First-principles data

[HSE] Cu2ZnGeS4 in P-42m, tetragonal, fixed Cu2ZnSnS4 cell: calculated direct gap Eg,dir = 1.206 eV [measured: unstrained Cu2ZnGeS4 (Pmn21): smallest direct gap 2.38 eV (300 K, electrolyte electroreflectance)]
[AM05] Ba2SrZr2SnO9 in P-3m1: calculated direct gap Eg,dir = 4.015 eV
[LAK] CdHg3S4 in R3m, rhombohedral: calculated direct gap Eg,dir = 0.252 eV
[PBE0] Na2Li2MgZnTe4 in Cm, +3.6% uniaxial strain along [010]: calculated direct gap Eg,dir = 2.503 eV
[HSE] MgPbSnTe3 in P3m1, trigonal, under uniaxial strain of +1.5% in the [0001] direction: calculated direct gap Eg,dir = 0.981 eV, strain energy Es = 1.044 meV atom⁻¹, axial stress under uniaxial loading (tensile positive) = 0.734 GPa
[LDA+U] NaVBr6 in F-43m, cubic (remark: doubtful: the gap is so narrow that the bands may be crossed or inverted): calculated direct gap Eg,dir = 0.072 eV
[DD-RSH-CAM] Cs4Au2BiP in Amm2, orthorhombic: calculated direct gap Eg,dir = 1.665 eV
[HISS] C18H12N4 in P-1, triclinic, P = 1.5 GPa: calculated direct gap Eg,dir = 2.424 eV
[HSE] Lu2Pt2O7 in Fd-3m, cubic, -1.2% isotropic strain within the (111) plane: calculated direct gap Eg,dir = 3.809 eV, median optical excitation energy = 7.824 eV
[HSE06+D3(BJ)] C8H4I2O2 in C2/c, monoclinic, fixed C8H4Br2O2 cell: calculated direct gap Eg,dir = 4.420 eV
[rev-vdW-DF2] MoWS2Te2 in P-6m2, hexagonal (remark: doubtful: the gap is so narrow that the bands may be crossed or inverted): calculated direct gap Eg,dir = 0.308 eV
[HSE] Ag2HfSe3 in C2/m, monoclinic, P = 2 GPa: calculated direct gap Eg,dir = 1.554 eV
[CAM-B3LYP] TiBr2I2 in Cmmm, orthorhombic: calculated direct gap Eg,dir = 4.006 eV
[HSE] SnTa2O6 in C2/c: calculated direct gap Eg,dir = 3.018 eV, median optical excitation energy = 7.236 eV
[LDA] C5H4N2O2 in P2_1/m, monoclinic, under uniaxial strain of -1% in the [010] direction: calculated direct gap Eg,dir = 2.684 eV
[vdW-DF3-opt2] RbK7O4 in Imm2, orthorhombic: calculated direct gap Eg,dir = 0.466 eV
[evGW0@r²SCAN] ScInTe3 in Cmc2_1, orthorhombic: calculated direct gap Eg,dir = 1.677 eV
[LC-ωPBE] SrCd2H6 in C2/m, monoclinic: calculated direct gap Eg,dir = 7.526 eV
[HSE06+D3] HfSeS4 in P2/m, monoclinic: calculated direct gap Eg,dir = 1.798 eV, G_VRH = 20.33 GPa, modulus of elasticity (Hill average) = 49.85 GPa, Poisson's ratio νH in the Hill approximation = 0.226
[HSE] Ba2AlO3Br in P4/nmm, tetragonal: calculated direct gap Eg,dir = 4.968 eV, directionally averaged hole effective mass (harmonic mean) = 1.534 m_e
[sX-LDA] Cd2InSbO6 in R3, rhombohedral: calculated direct gap Eg,dir = 2.256 eV
[HSE] CsLiZrF6 in P312, trigonal: calculated direct gap Eg,dir = 9.190 eV, directionally averaged hole effective mass (harmonic mean) = 2.227 m_e
[rSCAN] SrTlO6I in P312, trigonal: calculated direct gap Eg,dir = 2.253 eV
[revTPSS] TaNO in C2/m, monoclinic, +1.5% [100]/[010] shear strain: calculated direct gap Eg,dir = 2.493 eV [measured: unstrained TaNO (C2/m): smallest direct gap 2.59 eV (powder, optical)]